First-principles data

compound; symmetry; case; method; remark; V/N [Å^3/atom]; measured
TiNi₂Pt; P4/mmm; biaxial ε_∥ = +3%, (001) plane; EAM (force field); doubtful: it relaxed to a cell whose proportions differ from the given one's by over 8%; 13.3; -
TiSiC₂; R3m; R3m site ordering, fraction of unlike pairs = 25%; DFT-r2SCAN; -; 11.7; -
CaOsPtSi₂; I-4m2; -; TM; -; 16.6; -
C₁₂H₄N₂Se₂; P-1; -; r2SCAN+D3(BJ); -; 12.8; -
TaNbS; P4mm; -; rVV10; -; 17.9; -
Pt₇Cu; Fm-3m; under 5 GPa pressure; DFT-r2SCAN; -; 14.6; Pt7Cu (Fm-3m) at ambient pressure: volume = 14.77 Å³/atom (diffraction)
Ta₅Nb₃N₆; C2/m; -; DFT-HSE06; -; 11.6; -
CsIBr; Cm; Cm site ordering, fraction of unlike pairs = 100%; DFT-HSE06; -; 55.2; -
TaPt6Pb; Cmmm; Cmmm order; DFT-PBEsol; -; 16.2; -
C₁₄H₄S₁₂; P-1; biaxial ε_∥ = +2.4%, (010) plane; r2SCAN+D3(BJ); -; 15.6; unstrained C14H4S12 (P-1): volume = 15.67 Å³/atom (292 K, diffraction)
LaTlSeTe; P-6m2; -; DFT-HSE06; -; 35.2; -
V3C; Pnma; -; DFT-PBEsol; -; 10.8; -
TaSiP; P4/nmm; -; HSE12s; -; 14.8; -
CTe₂; Pbcn; -; PET-OMat-S+D3(BJ) (machine-learned potential); -; 31.0; -
SnF4; C2/c; at 1 GPa; HSE06+D3; -; 11.5; SnF4 (I4/mmm) at ambient pressure: volume = 13.01 Å³/atom (diffraction)
CaTiN₂; I4₁/amd; -; DFT-HSE06; -; 11.6; CaTiN2 (Pmmn): volume = 13.41 Å³/atom (293 K, diffraction)
Ti₇Ni₆; R-3m; biaxial ε_∥ = +1.5%, (0001) plane; DFT-PBEsol; -; 13.4; -
MoZrTi₂O₈; P422; -; CHGNet 0.3.0 (machine-learned potential); -; 10.7; -
NbPt₃; Pm-3m; uniaxial [001] strain of -1.5%; r2SCAN+SOC; -; 15.6; unstrained NbPt3 (P21/m): volume = 15.35 Å³/atom (diffraction)
NbRuSi; Pnma; -; PET-OMat-S (machine-learned potential); -; 15.0; -
Ca₂Pb₃O₈; C2/m; -; SevenNet-l3i5 (machine-learned potential); -; 15.9; -
NaBr; P63/mmc; at 3 GPa; DFT-PBEsol; -; 27.9; NaBr (Fm-3m) at ambient pressure: volume = 26.64 Å³/atom (diffraction)
MoNi₇; P-6m2; biaxial ε_∥ = -1%, (0001) plane; DFT-r2SCAN; -; 10.9; -
Zr₃Pd₄Sb₂As₂; I-42m; -; DFT-PBEsol; -; 21.1; -
C3H3BrN2O3; P21/m; +1% biaxial strain in the (001) plane; HSE06+D3; -; 12.5; -
La4Ni3PdO10; P-1; -; DFT-r2SCAN; -; 13.0; -
HfPo; P6₃/mmc; -; DFT-PBEsol; -; 25.0; volume = 23.95 Å³/atom (diffraction)
WV2S4Se2; P-6m2; -; r2SCAN+D3(BJ); -; 19.0; -
D022 NbPd3; I4/mmm; +3% biaxial strain in the (110) plane; DFT-r2SCAN; -; 15.9; unstrained NbPd3 (I4/mmm): volume = 15.01 Å³/atom (diffraction)
PtSn4-type IrSn₄; -; uniaxial [001] strain of +1%; DFT-r2SCAN; -; 23.4; unstrained IrSn4 (I41/acd): volume = 22.66 Å³/atom (diffraction)
CeAg₃Sb₂; P-3m1; -; rMS-RPBEl; -; 22.9; -
PdPt₄; C2/m; uniaxial [010] strain of -1%; SevenNet-l3i5 (machine-learned potential); -; 15.6; -